Simulation summary

We ran non-SCC DFTB (tight binding) on w-BN [No. 186] (+2.4% biaxial strain parallel to (0001)) and found that its lowest optical phonon at the zone centre (negative if imaginary) is 455.9 cm⁻¹.
When monoclinic MgZnSi2O6 [No. 15] (+0.75% [100]/[010] shear strain) is calculated with DFT-r2SCAN, the mean distance to the nearest neighbour is 1.695 Å, the shortest distance from Zn to its first shell of neighbours is 1.936 Å and the longest distance from Zn to its first shell of neighbours is 2.040 Å.
When B1 TiC (under 6 GPa) is calculated with DFT-r2SCAN, the density of states within about 0.2 eV of the Fermi level is 0.127 states/eV per atom and the melting point is 3436 K. Measurements on TiC (cubic, Fm-3m) at ambient pressure find a melting point of 3200 °C, or 3473 K.
When B2 TiCo is calculated with LAK (remark: doubtful: it includes the strain energy of another functional's geometry), the energy of formation is -0.35 eV/atom. When it is measured, the formation enthalpy is -82.6 kJ/mol (298 K, direct synthesis calorimetry).
We ran MACE-MPA-0 (machine-learned potential) on tetragonal Pb2AlNbO6 [No. 123] (+2.4% biaxial strain parallel to (110)) and found that its energy relative to the unstrained cell is 13.29 meV/atom and its mean in-plane stress, positive in tension is 6.712 GPa.
When rhombohedral In2ClBr [No. 166] is calculated with WC, the energy of formation is -0.84 eV/atom.
When Ba2BiTaO6 [P4/mmm] (at 2.5 GPa) is calculated with DFT-PBE, the volume is 16.1 Å³/atom.
We ran DFT-PBE on trigonal HgZnSe2 [No. 156] (+2% biaxial strain parallel to (0001)) and found that its energy relative to the unstrained cell is 4.926 meV/atom and its mean in-plane stress, positive in tension is 1.595 GPa.
We ran GLLB-SC on AlBN2 [Pmm2] and found that its mean electron mass is 0.50 m_e.
We ran CHGNet 0.3.0+D3(BJ) (machine-learned potential) on W3MoS2Se6 [P3m1] (-1.6% biaxial strain in the (0001) plane) and found that its energy relative to the unstrained cell is 6.266 meV/atom and its mean in-plane stress, positive in tension is -3.114 GPa.
We ran PET-OMat-S (machine-learned potential) on orthorhombic ZrAl2Sn [No. 25] (remark: without LO-TO splitting) and found that its top optical phonon is 256 cm-1.
When GeSi5N8 [Pm] (+1.6% biaxial strain in the (010) plane) is calculated with GFN1-xTB (tight binding), the computed smallest direct gap is 3.620 eV.
When rhombohedral Mg2CdZn5O8 [No. 160] (+1.5% biaxial strain parallel to (0001)) is calculated with DFT-PBE, the energy relative to the unstrained cell is 3.076 meV/atom and the mean in-plane stress, positive in tension is 3.064 GPa.
We ran DFT-PBEsol on hexagonal SiO2 [No. 180] (+2.4% biaxial (0001) strain at constant perpendicular cell length) and found that its mean electron mass is 0.51 m_e. As measured, SiO2 (amorphous) has an electron mass of 0.5 m_e (film, tunnelling effective mass, thermally grown thin oxide, Fowler-Nordheim tunnelling).
When trigonal Ga3PAs2 [No. 156] is calculated with PBE+D3, the energy of formation is -0.39 eV/atom.
We ran LAK on rhombohedral In3Ga3AlSb7 [No. 160] (uniaxial strain ∥ [0001]: -2%) and found that its volume is 33.3 Å³/atom.
We ran optB88-vdW on rock salt ScP and found that its density of states within about 0.2 eV of the Fermi level is 0.124 states/eV per atom, its shear modulus (Hill average) is 67.19 GPa, its Young's modulus (Hill average) is 165.8 GPa, its elastic constant C11 is 235.2 GPa, its elastic constant C12 is 38.33 GPa and its elastic constant C44 is 51.81 GPa.
When Fe2Mn [I4/mmm] is calculated with DFT-r2SCAN, the density of states within about 0.2 eV of the Fermi level is 1.163 states/eV per atom, the mean Fermi velocity is 2.868 10⁵ m/s, the spin polarisation near the Fermi level is 7.79 % and the largest spin moment on one atom is 2.632 μB.
We ran DFT-PBEsol on 2H-AgCoO2 [P63/mmc] and found that its volume is 10.7 Å³/atom.
We ran vdW-DF on tetragonal Sr2HfSnO6 [No. 87] (-3% axial strain along [110] at fixed cross-section) (remark: doubtful) and found that its hole mass (harmonic mean over directions) is 2.124 m_e.
When rhombohedral GaAlAsSb [No. 160] (in the unit cell of GaAlPSb) is calculated with DFT-PBE, the mean distance to the nearest neighbour is 2.493 Å and the mean distance from the As site to its 4 nearest neighbours is 2.483 Å.
When orthorhombic Al4GeSiS10 [No. 31] (+1.6% biaxial strain parallel to (001)) is calculated with DFT (LDA), the computed band gap is 1.55 eV.
When Hf3NbS8 [P2/m] is calculated with PBE+D3(BJ), the energy of formation is -1.53 eV/atom.
We ran DFT-PBE on orthorhombic WRuO4 [No. 65] (-2% biaxial strain parallel to (010)) and found that its density of states within about 0.2 eV of the Fermi level is 0.441 states/eV per atom and its mean in-plane stress, positive in tension is -14.02 GPa.
We ran MACE-MPA-0 (machine-learned potential) on orthorhombic TiTa2NbO8 [No. 65] (remark: without LO-TO splitting) and found that its top optical phonon is 624 cm-1.
When cubic Au3NbSe4 [No. 215] is calculated with PBE+D3(BJ)-ATM, the bulk modulus is 34 GPa.
When orthorhombic TiW [No. 65] (-1% biaxial strain parallel to (001)) is calculated with r2SCAN+rVV10, the computed band gap is 0.00 eV.
We ran PET-OMAD-S (machine-learned potential) on cubic Laves phase ScAl2 (uniaxial strain ∥ [111]: -1.5%) and found that its volume is 17.6 Å³/atom.
When trigonal SnSSe [No. 156] (+0.8% biaxial strain parallel to (0001)) is calculated with SevenNet-0+D3(BJ) (machine-learned potential), the volume is 23.7 Å³/atom.
When orthorhombic Ti2W5 [No. 69] (uniaxial strain ∥ [100]: +2%) is calculated with DFT-PBEsol, the density of states within about 0.2 eV of the Fermi level is 0.858 states/eV per atom, the energy relative to the unstrained cell is 6.063 meV/atom and the uniaxial stress, positive in tension is 6.053 GPa.
When monoclinic NiPS3 [No. 12] (-1% biaxial strain parallel to (001)) is calculated with DFT-HSE06, the computed band gap is 2.82 eV. As measured, unstrained NiPS3 (monoclinic layered, C2/m) has a band gap of 1.8 eV (single crystal, spectroscopic ellipsometry).
When SiC [Cm] is calculated with HSE06@PBE, the computed band gap is 3.04 eV. Measurements on SiC (α, P63mc) find a band gap of 2.9 eV (indirect, approximate).